Simulation summary

TiHfZr2O8 (No. 71), +0.8% biaxial strain parallel to (001) / DFT (PBEsol) / cell length a 6.370 angstrom / b-axis lattice constant 6.805 angstrom / unit-cell edge length c 6.751 angstrom / density ρ 6.091 g/cm3 / nearest-neighbor distance averaged over all atoms 2.024 angstrom / shortest Zr–neighbor distance in the first coordination shell 2.085 angstrom
ScGe (Cmcm), -0.5% biaxial strain in the (100) plane / DFT (PBEsol) / cell length a 3.985 angstrom / b-axis lattice constant 9.958 angstrom / unit-cell edge length c 3.723 angstrom / density ρ 5.286 g/cm3 / nearest-neighbor distance averaged over all atoms 2.655 angstrom / shortest Sc–neighbor distance in the first coordination shell 2.724 angstrom [expt.: ScGe (Cmcm): a = 4.007, b = 10.06, c = 3.762 Å (powder, diffraction, on the paper's own axes)]
α-HgI2 (P42/nmc), -2.4% biaxial strain in the (001) plane / PBE+D3(BJ) / cell length a 4.305 angstrom / unit-cell edge length c 12.76 angstrom / density ρ 6.384 g/cm3 / nearest-neighbor distance averaged over all atoms 2.827 angstrom / shortest I–neighbor distance in the first coordination shell 2.827 angstrom / longest I bond length in the first coordination shell 2.827 angstrom [expt.: unstrained HgI2 (red, tetragonal (C13), P42/nmc): a = 4.361 Å; unstrained HgI2 (α (red, tetragonal), P42/nmc): density 6.28 g/cm³]
AgYCs2Cl6 (No. 225) / DFT (PBEsol) / cell length a 10.57 angstrom / density ρ 3.802 g/cm3 / nearest-neighbor distance averaged over all atoms 2.839 angstrom / shortest Cl–neighbor distance in the first coordination shell 2.606 angstrom / longest Cl bond length in the first coordination shell 2.678 angstrom [expt.: a = 10.693 Å (elpasolite (cubic K2NaAlF6 type), powder X-ray diffraction)]
WMo3Te8 (Pm), -0.5% uniaxial strain along [010] / PBE+D3(BJ) / cell length a 6.322 angstrom / b-axis lattice constant 3.459 angstrom / unit-cell edge length c 13.38 angstrom / density ρ 8.492 g/cm3 / nearest-neighbor distance averaged over all atoms 2.732 angstrom / shortest Mo–neighbor distance in the first coordination shell 2.700 angstrom
Al2In2As3Sb (No. 6) / r2SCAN meta-GGA / cell length a 6.010 angstrom / b-axis lattice constant 4.253 angstrom / unit-cell edge length c 8.490 angstrom / density ρ 4.822 g/cm3 / nearest-neighbor distance averaged over all atoms 2.526 angstrom / lattice parameter β (conventional cell) 90.21 deg
Ni6Fe5Mn (No. 123), -3% biaxial strain parallel to (001) / DFT (PBEsol) / cell length a 2.385 angstrom / unit-cell edge length c 21.86 angstrom / density ρ 9.162 g/cm3 / nearest-neighbor distance averaged over all atoms 2.385 angstrom / shortest Mn–neighbor distance in the first coordination shell 2.385 angstrom / longest Mn bond length in the first coordination shell 2.462 angstrom
face-centered cubic Au / DFT (PBE) / cell length a 4.156 angstrom / density ρ 18.23 g/cm3 / nearest-neighbor distance averaged over all atoms 2.939 angstrom / shortest Au–neighbor distance in the first coordination shell 2.939 angstrom / longest Au bond length in the first coordination shell 2.939 angstrom [expt.: a = 4.078 Å (fcc, 298 K), density 19.3 g/cm³ (native gold)]